DFT (LDA) predicts that orthorhombic Nb4Ta3W (Pmmm) has an average volume per atom of 17.0 Å3/atom. DFT-PBEsol gives a (11-20) slab of trigonal AsO6PbSb (P312) (film thickness 7.8 Å) an electron affinity of 4.58 eV. DFT-PBEsol gives the (11-20) surface of Si2CGe (P3m1) (6.8 Å film) a valence band maximum below the vacuum level of 4.49 eV. DFT (r2SCAN) predicts that monoclinic S4SeSn3Te3Ti (Cm) has an average volume per atom of 27.1 Å3/atom. PET-OMAD-S+D3(BJ) (machine-learned potential) gives a 2D sheet of monoclinic HfSe4Zr (C2/m) (3 layers thick) a cleavage energy E_cl of 0.79 J/m². DFT (r2SCAN) gives InGaTe2 (P4/mmm) a density of states within about 0.4 eV of the Fermi energy of 0.404 states/eV per atom. DFT (r2SCAN) predicts that a neutral tin vacancy (V_Sn) in trigonal C2GeSi2Sn (P3m1) (24-atom supercell) has a density of states within about 0.4 eV of the Fermi energy of 0.241 states/eV per atom. DFT (r2SCAN) gives monoclinic AlB4GaN6 (Pm) an a-axis length of 4.781 angstrom, a b of 2.765 angstrom and a c-axis lattice parameter of 6.831 angstrom. DFT-PBEsol predicts that the (111) surface of Co (Fm-3m) (6.0 Å film) has a density of states within about 0.2 eV of the Fermi energy of 1.269 states/eV per atom, a spin polarisation in the vicinity of the Fermi level of -76.63 % and a largest on-site spin moment of 1.723 μ_B. PET-OMat-S+D3(BJ) (machine-learned potential) predicts that the (010) surface of MgSn2O3 (P21/m) (6.0 Å film) has a γ_surf of 0.85 J/m². DFT-PBEsol gives a (11-20) slab of rhombohedral Al5AsSb4 (R3m) (film thickness 6.4 Å) an average nearest-neighbor distance of 2.603 angstrom, a film thickness (nucleus to nucleus) of 4.924 angstrom and a shortest interatomic distance d_min of 2.432 angstrom. WC predicts that pyrite-type palladium diantimonide has a density of states within about 0.4 eV of the Fermi energy of 0.338 states/eV per atom. DFT-PBE predicts that tin at the antimony position (Sn_Sb) (site 1 of 2) in trigonal AsGa3Sb2 (P3m1) (1 in every 8 substituted) has an energy of substitution of 0.62 eV. DFT-PBE predicts that tellurium at the iodine position (Te_I) in hexagonal Ba2CsI2P (P-6m2) (1 in every 8 substituted) has a calculated widest band gap in the vicinity of the Fermi level of 1.395 eV and a calculated gap between the highest occupied and lowest unoccupied levels of 0.000 eV. DFT-PBEsol predicts that indium at the silicon position (In_Si) (site 2 of 3) in orthorhombic GeO8Si3 (Pmmm) (1 in every 12 substituted) has an a-axis length of 2.775 angstrom, a b of 6.104 angstrom, a c-axis lattice parameter of 6.062 angstrom, a mean dopant–neighbour distance over the 6 closest atoms of 2.054 angstrom and an atomic volume change ΔΩ/Ω_0 of 3.719 %. DFT-PBEsol predicts that a 2D sheet of rhombohedral HfSSe (R3m) (3 layers thick) (remark: doubtful) has an electron affinity of 6.18 eV. HSE06@PBE predicts that carbon at the nitrogen position (C_N) (site 7 of 8) in monoclinic Ge3N8Si2Sn (Pm) (1 in every 16 substituted) (remark: doubtful) has a calculated widest band gap in the vicinity of the Fermi level of 1.886 eV. DFT-PBE predicts that a (0 1 0) slab of orthorhombic Al4TiW (Amm2) (film thickness 3.9 Å) has a workfunction of 4.29 eV. DFT-PBE gives the (100) surface of SnPb2Ge3 (I-4m2) (9.0 Å film) an average nearest-neighbor distance of 2.751 angstrom, a film thickness (nucleus to nucleus) of 7.672 angstrom and a shortest interatomic distance d_min of 2.675 angstrom. r2SCAN+rVV10 gives a neutral germanium-on-silicon antisite (Ge_Si) (next to 2 Ge and 8 Mo) in monoclinic Ge3Mo8Si3V2 (C2) (32-atom supercell) a density of states within about 0.4 eV of the Fermi energy of 0.575 states/eV per atom. optB88-vdW predicts that a sheet of Pb8Se5S3 has an electron affinity of 3.10 eV. BLYP predicts that Sb substituting for S in KBiS2 (R-3m) (1 in 14) (remark: doubtful: the moment doesn't fit the electron count, so bands are partly filled on this k-mesh) has a cell spin magnetic moment of 0.501 μ_B and a largest on-site spin moment of 0.085 μ_B. DFT-PBEsol predicts that chalcopyrite silver gallium telluride has an elastic stiffness constant C44 of 24.63 GPa, a Poisson's ratio (Voigt–Reuss–Hill average) of 0.335, a longitudinal sound velocity v_l (polycrystalline) of 3.492 km/s, a polycrystalline shear wave velocity of 1.741 km/s and a Θ_D (elastic) of 187.5 K. Experiment gives AgGaTe2 (I-42d) a longitudinal speed of sound of 2.99 km/s and a Debye temperature of 212 K (chalcopyrite). DFT-PBE predicts that a neutral Zr vacancy (site 2 of 2) in Zr3Ag (Pm-3m) (32-atom cell, Zr-rich) (remark: doubtful: it includes the strain energy of another functional's geometry) has a ΔE_f of 1.66 eV. DFT (LDA) gives rhombohedral manganese phosphorus triselenide (MnPSe3) (R-3) (remark: not the ground state; doubtful: it includes the strain energy of another functional's geometry) a heat of formation of -0.11 eV/atom. DFT-PBE gives trigonal AuCu2 (P-3m1) a density of states within about 0.2 eV of the Fermi energy of 0.309 states/eV per atom and an average Fermi velocity of 10.30 10⁵ m/s. DFT (LDA) gives zinc blende SiSn a Θ_D (elastic) of 329.4 K. optB88-vdW gives nitrogen at the carbon position (N_C) in triclinic CSi7 (P-1) (1 in every 4 substituted) a density of states within about 0.4 eV of the Fermi energy of 0.123 states/eV per atom. DFT (r2SCAN) gives a (1 0 0) slab of tetragonal Cr2N2NbW (P4/nmm) (film thickness 4.5 Å) (remark: doubtful) a workfunction of 4.29 eV. HSE06@PBE predicts that a (0 1 0) slab of orthorhombic Ge2N2O (Cmc21) (film thickness 5.8 Å) has a calculated energy gap of 2.77 eV. PBE+D3(BJ) gives iodine at the tellurium position (I_Te) in rhombohedral Sb2Se2Te (R3m) (14.3% I-doped, under -1% (0001) epitaxial strain) a calculated widest band gap in the vicinity of the Fermi level of 0.392 eV and a calculated gap between the highest occupied and lowest unoccupied levels of 0.000 eV. RPBE predicts that a (1 1 0) slab of tetragonal NiRu (P4/mmm) (film thickness 10.9 Å) has a workfunction of 4.50 eV.